## RuCoGa₂ (space group P4/mmm)
PBEsol results
compression modulus: 213 GPa

## rhombohedral barium metatitanate (space group R3m), -1.5% uniaxial strain along [0001]
PBEsol results
unit-cell edge length a: 5.647 Å
c-axis length: 6.819 Å
density ρ: 6.169 g/cc
avg. NN distance r_NN: 2.068 Å
minimum first-shell coordination distance d_min of Ba: 2.747 Å
distance from barium to the furthest atom in its first coordination sphere: 2.848 Å
experiment: unstrained BaTiO3 (phase not stated): density = 6.02 g/cm³ (with 0.45 wt% Fe2O3); unstrained BaTiO3 (rhombohedral, R3m): a = 5.656, c = 6.951 Å (hexagonal axes)

## Li₃Al₂ (space group R-3m), on the lattice of Li3In2
revPBE results
theoretical band gap: 0.00 eV

## Pb₂SnS₃ (space group P-3m1)
PBEsol results
ΔE_f: -0.52 eV atom⁻¹

## rock-salt scandium(III) nitride, at 6 GPa
PBEsol results
Poisson's ratio (Hill): 0.201
polycrystalline longitudinal sound velocity: 10.28 km s⁻¹
isotropic aggregate V_S: 6.288 km s⁻¹
Debye temperature from elastic constants: 932.5 K
experiment: ScN (Fm-3m) at ambient pressure: Debye temperature = 721 K

## Ti₂AlN MAX phase
r²SCAN results
electron-phonon resistivity at 300 K: 18.2 μΩ cm
experiment: resistivity = 35.002 μΩ cm (MAX phase, polycrystal, conductivity of a pellet)

## TiSiC₂ (space group P3m1)
PET-MAD-S 1.6 (machine-learned potential) results
remark: without LO-TO splitting
top zone-centre optical mode: 787 cm⁻¹

## In (space group I4/mmm), +1% biaxial strain in the (001) plane
PBEsol+SOC results
D(E) averaged from about 0.2 eV below to about 0.2 eV above E_F: 0.444 states/eV per atom
⟨v_F⟩: 14.90 10⁵ m/s

## SiSe2 (space group P3221)
PET-OMAD-S (machine-learned potential) results
atomic volume: 24.7 Å^3/atom
experiment: SiSe2 (Ibam): volume = 28.28 Å³/atom (diffraction)

## antifluorite sodium monoxide, -2% uniaxial strain along [001]
PBEsol results
lowest q = 0 optical phonon frequency ν_opt (minus sign if imaginary): 238.1 cm⁻¹
isotropic average of the lattice thermal conductivity tensor at 300 K: 8.701 W m-1 K-1
lattice thermal conductivity perpendicular to the c axis at 300 K: 8.946 W m-1 K-1
κ_L along the c axis at 300 K: 8.211 W m-1 K-1
isotropic average of the lattice thermal conductivity tensor at 300 K in the absence of isotopic disorder: 8.702 W m-1 K-1

## T2-MgAl₂C₂
r²SCAN results
electron band mass: 0.36 m_0

## TaW₂Ti (space group Pmmm)
PET-OMAD-S (machine-learned potential) results
remark: without LO-TO splitting
top zone-centre optical mode: 282 cm⁻¹

## Zr2RuC (space group P63/mmc)
PET-OMat-S (machine-learned potential) results
compression modulus: 160 GPa

## alpha-quartz beryllium difluoride
GW (G₀W₀@PBE) results
theoretical band gap: 12.95 eV

## InScN₂ (space group P3m1)
PBE results
ΔE_f: -0.79 eV atom⁻¹

## A15 trivanadium silicide
BLYP results
D(E) averaged from about 0.2 eV below to about 0.2 eV above E_F: 1.665 states/eV per atom

## AlB2-type NbB2 (space group P6/mmm)
PBEsol results
product of resistivity and electron mean free path in the ab plane: 6.080 10⁻¹⁶ Ω m²
(ρλ)_c: 5.886 10⁻¹⁶ Ω m²

## cubic zinc telluride
PBEsol results
isotropic average of the lattice thermal conductivity tensor at 300 K: 22.16 W m-1 K-1
isotropic average of the lattice thermal conductivity tensor at 300 K in the absence of isotopic disorder: 23.42 W m-1 K-1
experiment: thermal conductivity = 0.18 W/(cm K) (300 K, lattice part)

## wurtzite boron monophosphide, +1.6% biaxial strain in the (11-20) plane
PBE+rVV10L results
hole conductivity effective mass (directional harmonic mean): 0.360 m_0
elastic strain energy: 7.995 meV atom⁻¹
average in-plane stress (tensile positive): 6.736 GPa

## zinc-blende ZnSe, -1.6% uniaxial strain along [001]
PBEsol results
elastic strain energy: 0.988 meV atom⁻¹
uniaxial stress (tension positive): -0.762 GPa

## VMoC (space group R3m)
optB88-vdW results
remark: doubtful: it includes the strain energy of another functional's geometry
ΔE_f: -0.26 eV atom⁻¹

## cubic indium monophosphide (space group F-43m)
LDA results
remark: without LO-TO splitting
top zone-centre optical mode: 305 cm⁻¹
experiment: highest zone-centre phonon = 304 cm⁻¹ (at room temperature, by Raman scattering, on a single crystal)

## ZrHfNb₂N₄ (space group P-6m2)
PET-OMAD-S (machine-learned potential) results
lowest q = 0 optical phonon frequency ν_opt (minus sign if imaginary): 98.18 cm⁻¹

## Ca₄SeO₃ (space group Pm-3m)
PBEsol results
electron band mass: 0.47 m_0